First-principles data

DFT (r2SCAN) run on CaMgGa2Al (space group I-4m2), (100) surface, 6.4 Å film finished: average nearest-neighbour interatomic distance = 2.678 Å, separation of the film's two opposite outermost atomic planes = 4.490 Å, minimum interatomic distance = 2.471 Å
hybrid DFT (HSE06) run on Zr3Fe2Ir (space group P4/mmm), (110) face, 6.8 Å film finished: N(E) within ~0.2 eV of EF = 0.416 states/eV per atom, electron spin polarization in an energy window around EF = -12.18 %, largest local magnetic moment (spin contribution) = 2.915 μB
hybrid DFT (HSE06) run on K2MnCl4Br2 (space group I4/mmm), (101) face, 5.7 Å film finished: theoretical band-gap energy = 1.74 eV
hybrid DFT (HSE06) run on GaAl4N5 (space group I4/m), (110) face, 13.7 Å film finished: theoretical band-gap energy = 3.64 eV
hybrid DFT (HSE06) run on Sc6P2As3Sb (space group P-1), Si substituting for As (site 1 of 2), 1 in 9 finished: N(E) within ~0.4 eV of EF = 0.121 states/eV per atom
hybrid DFT (HSE06) run on KCoCl3 (space group P63/mmc), (10-10) surface, 5.9 Å film finished: electron affinity = 2.55 eV
hybrid DFT (HSE06) run on Gd2Pd2In (space group P4/mbm) finished: N(E) within ~0.2 eV of EF = 0.494 states/eV per atom, electron spin polarization in an energy window around EF = 18.31 %, largest local magnetic moment (spin contribution) = 7.128 μB
PBEsol+DMFT run on FeIr4Zn (space group P4/mmm), (110) face, 7.6 Å film (remark: not the ground state) finished: theoretical band-gap energy = 0.00 eV
DFT (PBEsol) run on MnCu4In (space group P6_3mc) finished: N(E) within ~0.4 eV of EF = 0.367 states/eV per atom, electron spin polarization in an energy window around EF = -1.99 %, largest local magnetic moment (spin contribution) = 3.961 μB [observed: ordered moment = 4.5 μB (for Mn, at 22 K, by neutron diffraction)]
DFT (LDA) run on Sc2NbB6 (space group P6/mmm), neutral Nb-on-Sc antisite defect, 27-atom cell finished: N(E) within ~0.4 eV of EF = 0.121 states/eV per atom
hybrid DFT (HSE06) run on YLu2ScO6 (space group R3), P replacing O (site 1 of 2), 1 in 24 finished: theoretical largest spacing between adjacent energy levels near the Fermi level = 2.555 eV, theoretical HOMO-LUMO gap = 1.572 eV, net μ_spin per cell = 1 μB, largest local magnetic moment (spin contribution) = 0.456 μB
vdW-DF2 run on Nb2MoAlC2 (space group P3m1), neutral vacant Al site (next to 6 Al, 3 Mo and 3 Nb), 48-atom cell finished: N(E) within ~0.4 eV of EF = 0.446 states/eV per atom
hybrid DFT (HSE06) run on Ca4MgAu (space group F-43m), Cu replacing Mg, 1 in 4 finished: substitution energy E_sub = 0.52 eV
HSE12s run on AlBN2 (space group P-4m2), (100) face, 7.0 Å film finished: electron affinity = 2.88 eV
r2SCAN+SOC run on Ca3PtGa3Sn2 (space group P-62m), (10-10) face, 6.2 Å film (remark: doubtful: it includes the strain energy of another functional's geometry) finished: surface energy γ = 0.83 J/m2
HISS run on beta-Li3TaO4, Pd replacing Li (site 1 of 3), 1 in 12 finished: theoretical largest spacing between adjacent energy levels near the Fermi level = 4.035 eV, theoretical HOMO-LUMO gap = 4.035 eV, net μ_spin per cell = 1 μB, largest local magnetic moment (spin contribution) = 0.801 μB [observed: undoped Li3TaO4 (C2/c): smallest direct gap = 4.85 eV (diffuse reflectance)]